First-principles data

formula	symmetry	system	experiment	theory	volume [A^3/atom]
cubic K₂HgF₆	#225	-	-	DFT (PBE)	18.4
Ta3B	Cmcm	-	-	r2SCAN meta-GGA	15.0
cubic K₂CuRhBr₆	#225	-	-	r2SCAN+rVV10	26.4
orthorhombic Cs₂MnTe₂	#72	-	volume = 43.20 Å³/atom (diffraction)	DFT (PBE)	44.5
orthorhombic Cr₄Sb₃AsO₁₆	#25	-	-	r2SCAN+U	10.5
trigonal CsCrBr₂Cl	#152	-	-	r2SCAN meta-GGA	28.7
tetragonal CsAuI₃	#139	-	volume = 41.49 Å³/atom (297 K, diffraction)	r2SCAN meta-GGA	42.8
trigonal Li₂Cu₅S₅	#156	-	-	r2SCAN meta-GGA	15.9
tetragonal BaBe₂As₂	#139	spin polarization neglected	-	DFT (PBE)	19.9
tetragonal LiOs₂O₆	#136	-	-	r2SCAN meta-GGA	10.6
monoclinic Ca₂MnCrO₆	#14	-	-	r2SCAN meta-GGA	10.3
cubic Cs₂BiCl₆	#225	-	-	r2SCAN+rVV10	31.1
hexagonal YHSe	#187	-	-	HSE06 hybrid DFT	16.5
trigonal LiSn₄S₈	#164	-	-	r2SCAN meta-GGA	23.6
hexagonal Ta₂CP	#194	-	-	r2SCAN meta-GGA	13.5
triclinic Mg₂SnVO₆	#1	-	-	r2SCAN+U	10.7